At the EAM (force field) level, β-cobalt shows a Poisson's ratio (Voigt–Reuss–Hill average) of 0.347, an isotropic aggregate VP of 5.406 km s⁻¹, a speed of sound (shear waves, polycrystal) of 2.615 km s⁻¹ and an elastic-constant Debye temperature TD of 391.4 K. In experiments on Co (Fm-3m), the Poisson's ratio is 0.337 (β (fcc), 298 K) and the Debye temperature is 410 K (cubic). In experiments on Co (P63/mmc), the longitudinal speed of sound is 5.73 km/s (298 K) and the transverse speed of sound is 3.1 km/s (293 K). At the GGA-PBEsol level, zinc-blende ZnS in F-43m shows a Poisson's ratio (Voigt–Reuss–Hill average) of 0.308, an isotropic aggregate VP of 5.474 km s⁻¹, a speed of sound (shear waves, polycrystal) of 2.884 km s⁻¹ and an elastic-constant Debye temperature TD of 358.6 K. In the lab, it shows a Poisson's ratio of 0.32 (polycrystal, 298 K, multispectral grade, vapor deposited), a longitudinal speed of sound of 5.38 km/s (sphalerite, isotropic polycrystal average), a transverse speed of sound of 2.776 km/s (295 K, Voigt-Reuss-Hill average of measured elastic constants) and a Debye temperature of 330 K (cubic). According to rev-vdW-DF2, BaAl2 in Fd-3m has a Poisson's ratio (Voigt–Reuss–Hill average) of 0.212, an isotropic aggregate VP of 4.519 km s⁻¹, a speed of sound (shear waves, polycrystal) of 2.731 km s⁻¹ and an elastic-constant Debye temperature TD of 303.4 K. At the GGA-PBEsol level, zinc(II) oxide (ZnO) in Fm-3m (using the NiO cell parameters) shows a Poisson's ratio (Voigt–Reuss–Hill average) of 0.359, an isotropic aggregate VP of 7.466 km s⁻¹, a speed of sound (shear waves, polycrystal) of 3.499 km s⁻¹ and an elastic-constant Debye temperature TD of 570.2 K. As measured, unstrained ZnO (P63mc) has a Poisson's ratio of 0.36 (polycrystal, 298 K) and a transverse speed of sound of 2.945 km/s (300 K). As measured, unstrained ZnO (wurtzite, P63mc) has a Debye temperature of 416 K (calorimetric, low-temperature limit). As measured, unstrained ZnO (zincite, P63mc) has a longitudinal speed of sound of 6.4 km/s. According to PBEsol+D3, silicon carbide (SiC) in F-43m (using the GeC cell parameters) has a Poisson's ratio (Voigt–Reuss–Hill average) of 0.050, an isotropic aggregate VP of 10.83 km s⁻¹, a speed of sound (shear waves, polycrystal) of 7.451 km s⁻¹ and an elastic-constant Debye temperature TD of 1057 K. Measurements on SiC (3C, F-43m) find a Poisson's ratio of 0.17 (298 K, isotropic aggregate average from single-crystal elastic constants). Measurements on unstrained SiC (3C, F-43m) find a Debye temperature of 1200 K (300 K). Measurements on unstrained SiC (cubic, F-43m) find a longitudinal speed of sound of 11.2 km/s. Measurements on unstrained SiC (phase not stated) find a transverse speed of sound of 7.2 km/s (ceramic, armour-grade tile, density 3.155 g/cm3, ultrasonic). At the SCAN level, KF in Fm-3m shows a Poisson's ratio (Voigt–Reuss–Hill average) of 0.284, an isotropic aggregate VP of 4.928 km s⁻¹, a speed of sound (shear waves, polycrystal) of 2.707 km s⁻¹ and an elastic-constant Debye temperature TD of 339.2 K. In the lab, it shows a Poisson's ratio of 0.275 (rock salt, 295 K, Hill average of single-crystal constants, ultrasonic pulse), a longitudinal speed of sound of 4.63 km/s (NaCl structure, polycrystal, derived from elastic constants and density, VRH average), a transverse speed of sound of 2.548 km/s (NaCl structure, polycrystal, derived from elastic constants and density, VRH average) and a Debye temperature of 336 K (from elastic constants at 4.2 K). At the optB88-vdW level, carbon (C) in Fd-3m shows a Poisson's ratio (Voigt–Reuss–Hill average) of 0.071, an empirically predicted hardness HV of 76.16 GPa, an isotropic aggregate VP of 17.91 km s⁻¹, a speed of sound (shear waves, polycrystal) of 12.16 km s⁻¹ and an elastic-constant Debye temperature TD of 2192 K. When it is measured, the Poisson's ratio is 0.07 (diamond, 298 K), the microindentation hardness is 100 GPa (diamond), the longitudinal speed of sound is 18000 m/s (diamond), the transverse speed of sound is 12.31 km/s (cubic, 298 K, quasi-isotropic) and the Debye temperature is 2230 K (compiled low-temperature limit).